Ce(HPO3)2 (P-3m1): theory against experiment

### Volume
| source | value | notes |
|---|---|---|
| rVV10 | 14.01 Å³/atom | calculated |
| HSE06+D3 | 14.13 Å³/atom | calculated |
| r2SCAN+D4 | 13.75 Å³/atom | calculated |
| r2SCAN+D3(BJ) | 13.67 Å³/atom | calculated |
| r2SCAN+rVV10 | 13.49 Å³/atom | calculated |
| MACE-MPA-0+D3(BJ) (machine-learned potential) | 14.89 Å³/atom | calculated |
| experiment | 14.28 Å³/atom | 293 K, diffraction |

### Lattice constant a
| source | value | notes |
|---|---|---|
| r2SCAN+D3(BJ) | 5.745 Å | calculated |
| experiment | 5.686 Å | 293 K, diffraction |